r²SCAN gives Ba2TlIn in Fm-3m a volume of 39 Å^3/atom.

r²SCAN+rVV10 gives CdPo in F-43m a volume of 38 Å^3/atom. Measurements on CdPo (F-43m) find a volume of 37.01 Å³/atom (diffraction).

r²SCAN predicts that U2O3 in P-3m1 has a volume of 15 Å^3/atom.

r²SCAN predicts that tetragonal Ir2OsFeMn6 in I4_1md has a volume of 14 Å^3/atom.